Simulation summary

Measurements on Pr2O2Se (P-3m1) find a density of 6.65 g/cm³ (hexagonal).
Task: estimate the r2SCAN result for Pr2O2Se (P-3m1).
Answer: density ρ 6.49 g/cc and ΔE vs. competing phases -121 meV/atom

Task: estimate the PBEsol result for NaTlS2 (I-42d, no. 122).
Answer: computed band gap 1.11 eV

Task: estimate the DD-RSH-CAM with spin-orbit coupling result for InSiSe3 (C2/m).
Answer: computed lowest direct band-to-band transition energy minus band gap in DD-RSH-CAM 0.22 eV

Q: What does r2SCANh give for K3Rh (Fm-3m, no. 225)?
A: The formation energy from the elements is 0.58 eV/atom.

Q: What does HSE06 give for NaCN (Imm2)?
A: The computed band gap is 7.10 eV.

Task: estimate the PBE result for Nd2MgTe4 (Fd-3m, no. 227) (remark: 4f levels left out).
Answer: computed band gap 0.47 eV

Task: estimate the r2SCAN+rVV10 result for BaCu2As4 (Fddd, no. 70).
Answer: net magnetization 0.00 μ_B/atom

Q: What does r2SCAN give for K2UO4 (potassium uranate) (I4/mmm, no. 139)?
A: The density ρ is 5.08 g/cc, the ΔE vs. competing phases is -65 meV/atom and the cohesive energy Ec is 5.50 eV/atom.

Experiment gives CaFe2O4 (Pnma) an ordered moment of 4 μB (for Fe, 4.2 K).
Task: estimate the PBE result for CaFe2O4 (C2221).
Answer: maximum atomic magnetic moment μ_max 3.22 μB, magnetization 0.00 T and E(lowest non-FM order) − E(FM) -623 meV per magnetic atom

Experimentally, NbSeBr3 (P2/c) has a volume of 28.31 Å³/atom (293 K, diffraction).
Q: What does r2SCAN+rVV10 give for NbSeBr3 (C2/c, no. 15)?
A: The V/N is 28.6 Å3/atom.

Q: What does r2SCAN+U give for Sr4Sn3VO12 (P21, no. 4) (remark: the magnetic order is undecided)?
A: The maximum atomic magnetic moment μ_max is 0.74 μB, the magnetization is 0.05 T and the E(lowest non-FM order) − E(FM) is 0.0 meV per magnetic atom.

Task: estimate the r2SCAN result for MoBi2 (I4/mcm, no. 140).
Answer: shear modulus μ 30 GPa and Young's modulus 81 GPa

Q: What does r2SCAN give for MgAl2S4 (P3m1) (no spin)?
A: The formation energy from the elements is -1.36 eV/atom.

Q: What does r2SCAN+rVV10 give for Pb5Ti2O9 (Imm2, no. 44)?
A: The shear modulus μ is 15 GPa and the Young's modulus is 41 GPa.

Q: What does HSE06 give for BeGa2SnAs4 (I-4, no. 82)?
A: The computed band gap is 1.28 eV.

Q: What does HSE06 give for RbBiSe2 (R-3m, no. 166)?
A: The computed band gap is 1.67 eV.

Q: What does r2SCAN+rVV10 give for NpOs2 (Fm-3m, no. 225)?
A: The density ρ is 17.64 g/cc, the ΔE vs. competing phases is 995 meV/atom, the cohesive energy Ec is 6.52 eV/atom and the density of states at the Fermi energy is 1.40 per eV per atom.

Task: estimate the optB86b-vdW result for Cs2PtTe2 (Immm).
Answer: V/N 37.4 Å3/atom

Q: What does r2SCAN0 give for Si2O3(SO4) (C2, no. 5)?
A: The net magnetization is 0.00 μ_B/atom.

Q: What does r2SCAN+rVV10 give for Bi3NF6 (Pbcm, no. 57)?
A: The K0 is 71 GPa.

Task: estimate the an optimally tuned hybrid (PBE-based, with a spin-orbit correction) result for RbBeSbF6 (P21).
Answer: min. direct gap minus Eg (optimally tuned hybrid DFT) 0.27 eV

Task: estimate the HSE06 result for LiReO2F4 (C2221, no. 20).
Answer: computed direct gap Eg^dir 4.74 eV

Task: estimate the DD-r2SCANH result for ferruccite (NaBF4) (Cmcm).
Answer: difference between the lowest direct and fundamental band gaps (E_dir − Eg) in DD-r2SCANH 0.20 eV

Task: estimate the HSE06 result for Tl3NbO4 (Imm2, no. 44).
Answer: computed direct gap Eg^dir 3.95 eV, density ρ 7.08 g/cc and ΔE vs. competing phases -28 meV/atom

Task: estimate the r2SCAN result for LiRh2P2 (I4/mmm, no. 139).
Answer: K0 145 GPa

Task: estimate the r2SCAN result for W2Fe5Al3 (R-3m, no. 166).
Answer: maximum atomic magnetic moment μ_max 2.22 μB, magnetization 0.11 T and absolute DOS spin polarization at EF 14 %

When LaAlO3 (phase not stated) is measured, the band gap is 5.8 eV.
Task: estimate the PBE0 result for cubic LAO.
Answer: Eg (PBE0) 5.60 eV

Task: estimate the the learned potential PET-OMATPES, at its own relaxed structure and not DFT's result for CsCrO2 (I-42d, no. 122).
Answer: MLIP-relaxed volume 18.33 Å3/atom, ML-potential formation energy at its own relaxed geometry -1.944 eV/atom and energy above hull after MLIP-only relaxation 96 meV/atom

Q: What does r2SCAN give for Rb2AgGaF6 (Fm-3m, no. 225)?
A: The formation energy from the elements is -2.69 eV/atom.

Task: estimate the r2SCAN result for Mg2Cu2SbP (Pmc21, no. 26).
Answer: V/N 17.2 Å3/atom

Q: What does PBE give for ErFe2Si2 (I4/mmm, no. 139)?
A: The K0 is 148 GPa.

Q: What does r2SCAN+rVV10 give for BiScO3 (bismuth scandate) (R3c, no. 161)?
A: The net magnetization is 0.00 μ_B/atom.